Al3 Fe3 Mn2 (space group No. 47) | MACE-MPA-0 (machine-learned potential) (remark: doubtful: it relaxed to a cell whose proportions differ from the given one's by over 8%) | atomic volume: 12 Å^3/atom
Ag1 Cl1 K2 (space group No. 63) | SevenNet-0 (machine-learned potential) (remark: doubtful: it relaxed to a cell whose proportions differ from the given one's by over 8%) | atomic volume: 38 Å^3/atom
Hf1 N1 V2 (space group No. 65) | DFT-r2SCAN | atomic volume: 13 Å^3/atom
HfPd2In (space group P4/mmm), +1.6% biaxial strain in the (001) plane | MS-B86bl | atomic volume: 18 Å^3/atom
S7 Se3 Ti2 Zr3 (space group No. 156) | r2SCAN+D3(BJ) | atomic volume: 22 Å^3/atom
Cd4 S3 Se2 Sn1 (space group No. 12) | DFT-r2SCAN | atomic volume: 22 Å^3/atom
Al12 Co1 Pt3 (space group No. 123) | EAM (force field) | atomic volume: 15 Å^3/atom
rhombohedral LaGaO3 (space group R-3c) | DFT-r2SCAN | atomic volume: 12 Å^3/atom [experiment: volume = 11.91 Å³/atom (diffraction)]
Au2 Mn1 (space group No. 139) | DFT-HSE06 | atomic volume: 17 Å^3/atom
3R-gallium(II) selenide, under uniaxial strain of +2.4% in the [1-100] direction | PET-OMat-S+D3(BJ) (machine-learned potential) | atomic volume: 25 Å^3/atom [experiment: unstrained GaSe (P63/mmc): volume = 24.24 Å³/atom (diffraction)]
C<sub>6</sub>H<sub>20</sub>Cl<sub>2</sub>N<sub>2</sub>O<sub>10</sub> (space group No. 15), P = 3 GPa | PET-OMat-S+D3(BJ) (machine-learned potential) | atomic volume: 8 Å^3/atom [experiment: C6H20Cl2N2O10 (C2/c) at ambient pressure: volume = 8.63 Å³/atom (150 K, diffraction)]
Ga8 P7 Sb1 (space group No. 121), -0.8% (001) biaxial strain | PET-OMAD-S (machine-learned potential) | atomic volume: 21 Å^3/atom
La4PdPt3Si4 (space group P1), C2 order | DFT-PBEsol | atomic volume: 22 Å^3/atom
C4 Hf1 Si2 W1 (space group No. 156), ordered, space group P3m1, 20% unlike pairs | PET-OMAD-S (machine-learned potential) | atomic volume: 12 Å^3/atom
Ge4 Si1 (space group No. 166), P = 4.5 GPa | DFT-PBEsol | atomic volume: 21 Å^3/atom
B-type scandia (space group No. 12), P = 1.5 GPa | DFT-HSE06 | atomic volume: 11 Å^3/atom [experiment: Sc2O3 (Ia-3) at ambient pressure: volume = 11.92 Å³/atom (diffraction)]
Mn1 Pd5 Si1 (space group No. 123) | DFT-PBEsol | atomic volume: 15 Å^3/atom
Ca8Pd (space group Fm-3m) | HISS | atomic volume: 41 Å^3/atom
Al4 Ni1 (space group No. 87), -2.4% (001) biaxial strain | EAM (force field) | atomic volume: 14 Å^3/atom
Bi4 S1 Sc5 (space group No. 139) | BEEF-vdW | atomic volume: 26 Å^3/atom
CoNi12Au3 (space group P4/mmm) | vdW-DF2 | atomic volume: 13 Å^3/atom
Mo5 V3 (space group No. 65) | DFT-PBEsol | atomic volume: 14 Å^3/atom
CsCl-type lead(II) telluride | DFT-HSE06 | atomic volume: 31 Å^3/atom [experiment: PbTe (Fm-3m): volume = 33.73 Å³/atom (diffraction)]
Al1 Mn1 Nb1 Pt1 (space group No. 216) | DFT-HSE06 | atomic volume: 16 Å^3/atom